Calculated properties

germanium(II) sulfide, nanosheet / PBEsol / electron affinity: 3.44 eV
GeBi2Te4 in R3m, no. 160 / HSE06 / computed band gap: 0.48 eV; vs measured: GeBi2Te4 (trigonal, R-3m): band gap 0.19 eV
BeZn2S2Se in P3m1, (11-20) surface, 7.5 Å film / WC (remark: doubtful: it includes the strain energy of another functional's geometry) / surface energy: 0.53 J/m2
SiGe3O8 in P3m1 / revPBE+D3(BJ) / energy of formation: -1.61 eV/atom
Mg3Zn3S5Se in P3m1, no. 156, Au_Zn (site 3 of 3), 1/9 substitution / PBEsol / substitution energy: 2.32 eV
ordered Ge1.5Si1.5N4 in P-6, no. 174, neutral Cu_i, periodic cell with 28 atoms / PBE / largest shift of a host atom: 0.278 Å
BiSbSeTe2 in Cm, neutral Se vacancy (6-fold site), 30-atom cell, from the pure elements / r²SCAN+D3(BJ) / defect formation energy: 2.27 eV
ordered Ge0.5Si0.5C in P3m1, no. 156, neutral Si_i, supercell size: 36 atoms, reference: pure elements / PBEsol / defect formation energy: 9.38 eV
ordered In0.5Ga0.5N(100) surface in Pmn21, no. 31, t_film = 6.7 Å / HSE06@PBE / ionization energy: 6.28 eV
β-trisilicon tetranitride, Ge_N (site 1 of 2), 1/16 substitution / PBE+D3(BJ) / substitution energy: 7.16 eV
YSc2N3(010) surface in C2/m, no. 12, t_film = 14.8 Å / RPBE (remark: doubtful: it includes the strain energy of another functional's geometry) / surface energy: 2.11 J/m2
zincblende zinc(II) sulfide(110) surface in F-43m, no. 216, t_film = 3.8 Å / HSE06 / ionization energy: 6.76 eV; vs measured: ionisation energy 7.5 eV ((110) face, photoemission)
ordered In0.25Al0.75As in Amm2, no. 38, neutral In_As (next to 4 Al), supercell size: 32 atoms, reference: pure elements / MACE-MPA-0 (machine-learned potential) / defect formation energy: 2.19 eV
CoNiTi2O6 in R3 / HSE06 (remark: not the ground state) / net moment: 0.50 μB/atom
tantalum mononitride, (11-20) thin film, roughly 7 Å in thickness, outermost Ta sites occupied by V / PBEsol / density of states within about 0.2 eV of the Fermi level: 0.375 states/eV per atom / spin polarisation near the Fermi level: 16.44 %
NbVN2(11-20) surface in P3m1, no. 156, t_film = 7.8 Å / WC / work function: 3.76 eV